Calculated properties

crystal	space group	case	measured	method	remark	result
Bi	Fmmm	-	Bi (R-3m): density 9747 kg/m³	PBE+D3(BJ)	-	crystal density 10.62 g/cc; mean distance to the closest neighbouring atom 3.094 Å; lattice parameter a 4.505 Å; b 4.661 Å; c 12.45 Å; avg. NN distance at the Bi site (3 neighbors) 3.192 Å
lithium calcium aluminium fluoride	P-31m, No. 162	-	-	WC	doubtful: it includes the strain energy of another functional's geometry	enthalpy of formation -3.25 eV atom⁻¹
Pb<sub>4</sub>C<sub>3</sub>Ge	P-4m2, No. 115	-	-	PET-OMAD-S (machine-learned potential)	-	volume 21.2 Å^3/atom
moly disulfide	-	nanosheet, uniaxial ΔL/L<sub>0</sub> = -0.8% along the in-plane direction orthogonal to a shortest lattice vector	-	GGA-PBEsol	without LO-TO splitting	highest Γ-point phonon frequency 474 cm⁻¹
brookite titanium(IV) oxide	-	+0.5% (001) biaxial strain	unstrained TiO2 (anatase, I41/amd): electron mass 1 m_e (single crystal)	GFN1-xTB (tight binding)	doubtful	m<sub>e</sub>* 2.82 m0
Al2B3N3P2	Cm	at 5 GPa	-	LDA	-	directional harmonic mean hole mass ⟨1/m<sub>h</sub>*⟩⁻¹ 0.450 m0
Zr<sub>8</sub>C<sub>3</sub>N<sub>5</sub>	C2/m, No. 12	C2/m configuration, 54% heteroatomic pairs	-	RPBE	doubtful: it includes the strain energy of another functional's geometry	energy per atom referenced to the Cm atomic arrangement -10.13 meV per atom
MnZn<sub>2</sub>O<sub>3</sub>	Cm, No. 8	-	-	LDA	-	volume 11.6 Å^3/atom
Pb3HfTi2O9	Cmmm	at 8 GPa	-	r2SCAN+rVV10	-	directional harmonic mean hole mass ⟨1/m<sub>h</sub>*⟩⁻¹ 0.456 m0
Dy<sub>6</sub>Fe<sub>7</sub>Ga<sub>8</sub>Al<sub>8</sub>	I4/mmm, No. 139	-	-	GGA-PBE	-	enthalpy of formation -0.35 eV atom⁻¹
Zr<sub>3</sub>CN	R3c, No. 161	+1.2% (0001) biaxial strain	-	LDA	-	volume 14.6 Å^3/atom
beta-TaNO	-	-3% (001) biaxial strain	unstrained TaNO (P21/c): smallest direct gap 2.67 eV (powder, optical)	GGA-PBE	-	calculated minimum direct band gap 1.957 eV
rutile vanadium(IV) oxide	-	(001)-layered antiferromagnetic order	-	r²SCAN	-	D(E) averaged from about 0.4 eV below to about 0.4 eV above E<sub>F</sub> 0.704 states/eV per atom; maximum local spin moment 0.734 μB
InScAl<sub>2</sub>O<sub>6</sub>	P2<sub>1</sub>/c, No. 14	ε<sub>biax</sub> = +1% in the (001) plane, all other strains zero	-	GGA-PBE	-	mean distance to the closest neighbouring atom 1.856 Å; minimum distance from O to its nearest neighbors 1.785 Å; longest O bond length in the first coordination shell 1.857 Å
InAlSb<sub>2</sub>	P-4m2, No. 115	ε<sub>biax</sub> = +2% in the (110) plane, all other strains zero	-	MACE-MPA-0 (machine-learned potential)	-	strain energy 7.816 meV per atom; average in-plane normal stress (+ tensile, − compressive) 1.826 GPa
zirconium(IV) selenide	-	nanosheet, uniaxially strained in-plane by +6%, normal to a shortest lattice vector, remaining dimensions unchanged	-	GGA-PBEsol	without LO-TO splitting	highest Γ-point phonon frequency 240 cm⁻¹
cubic CaTiO3	Pm-3m	-	-	GGA-PBEsol	-	directional harmonic mean hole mass ⟨1/m<sub>h</sub>*⟩⁻¹ 1.134 m0
Ag<sub>2</sub>VF<sub>5</sub>	C2/c, No. 15	-	-	PBE+U	-	lattice parameter a 11.27 Å; b 5.719 Å; c 7.941 Å; β angle of the conventional unit cell 110.7 degrees
nickel hexathiohypodiphosphate	C2/m, No. 12	uniaxial [010] strain of +2.4%	unstrained NiPS3 (monoclinic layered, C2/m): band gap 1.8 eV (single crystal, spectroscopic ellipsometry)	LDA	not the ground state	calculated bandgap 0.00 eV
RuPt	P-6m2, No. 187	at 8 GPa	-	r²SCAN	-	volume 14.1 Å^3/atom
TiTaRu<sub>2</sub>	P4/mmm, No. 123	in the TiWRu<sub>2</sub> lattice	-	GGA-PBE	-	D(E) averaged from about 0.2 eV below to about 0.2 eV above E<sub>F</sub> 0.769 states/eV per atom; Fermi velocity averaged over the Fermi surface 4.181 10⁵ m/s
MoRu3	P63/mmc	+3% biaxial strain in the (0001) plane, other dimensions held	-	GGA-PBE	-	calculated bandgap 0.00 eV
zirconium titanate	Cm, No. 8	+1.2% (010) biaxial strain	-	rigid-ion Morse (force field)	-	strain energy 4.361 meV per atom; average in-plane normal stress (+ tensile, − compressive) 4.134 GPa
TaMoS<sub>4</sub>	-	nanosheet, under an in-plane biaxial strain of +3%	-	GGA-PBE	-	D(E) averaged from about 0.2 eV below to about 0.2 eV above E<sub>F</sub> 0.402 states/eV per atom; strain energy 25.66 meV per atom; avg. in-plane σ<sub>2D</sub> (tension > 0) 4.151 N/m